Formula & Symmetry & Theory & Volume [Å³/atom] & observed \\
\hline
Tl4GeS4 & #9 & r²SCAN & 28.7 & volume 27.51 Å³/atom (diffraction) \\
Fe4Co & #65 & r²SCAN & 11.5 & - \\
AlSiP3 & #62 & r²SCAN & 17.8 & volume 17.61 Å³/atom (diffraction) \\
TaVAl & #74 & r²SCAN & 15.4 & - \\
RbMgBO3 & P213 & r²SCAN & 13.9 & - \\
HfMnAl & #38 & r²SCAN & 16.6 & - \\
La5Ir19P12 & #189 & r²SCAN & 15.8 & - \\
Cd4ZnS5 & I-4 & r²SCAN+rVV10 & 23.8 & - \\
AgBi2F12 & #2 & r²SCAN+rVV10 & 14.2 & volume 15.20 Å³/atom (diffraction) \\
Ta6Cu8Be15 & #225 & r²SCAN & 10.7 & - \\
Ho2NiSi & #11 & r²SCAN & 20.8 & - \\
B2 YIr & Pm-3m & r²SCAN & 19.9 & volume 19.65 Å³/atom (diffraction) \\
CuAlGeS4 & #82 & r²SCAN+rVV10 & 19.7 & - \\
ScPdBi & #194 & r²SCAN & 20.9 & - \\
Cs3Mg2H7 & I4/mmm & r²SCAN & 17.7 & - \\
quadruple perovskite YCu3Fe4O12 & Im-3 & r²SCAN & 9.7 & volume 9.76 Å³/atom (300 K, diffraction) \\
TiTe3 & P21/m & optB86b-vdW & 26.9 & - \\
MgRhSb & #216 & GGA-PBEsol & 19.6 & - \\
MgNi2O3 & #71 & r²SCAN & 9.1 & - \\
In3CrO6 & #148 & r²SCAN & 12.2 & - \\
Na2Ca2Ta3O10 & #139 & r²SCAN & 13.0 & volume 12.73 Å³/atom (diffraction) \\
Hf3ZrN & Pm & r²SCAN & 18.7 & - \\
orthorhombic SiSe2 & Ibam & r²SCAN+rVV10 & 28.0 & volume 28.28 Å³/atom (diffraction) \\
Li2BiSe3 & #2 & r²SCAN & 24.9 & - \\